DFT results

Compound  Space group  System  Theory  Result  experimental value
monoclinic SnCsCl3(001) surface  -  15.3 Å thick  LDA  E_vac − E_CBM 3.54 eV  SnCsCl3 (Pm-3m): electron affinity 3.47 eV (film, IPES aligned with DFT DOS)
Ca4H6BrCl  C2/m  -  PBEsol  longitudinal acoustic velocity (polycrystalline average) 5.624 km/s; aggregate shear-wave velocity VS 3.321 km/s; Debye temperature derived from elastic moduli 454.5 K  -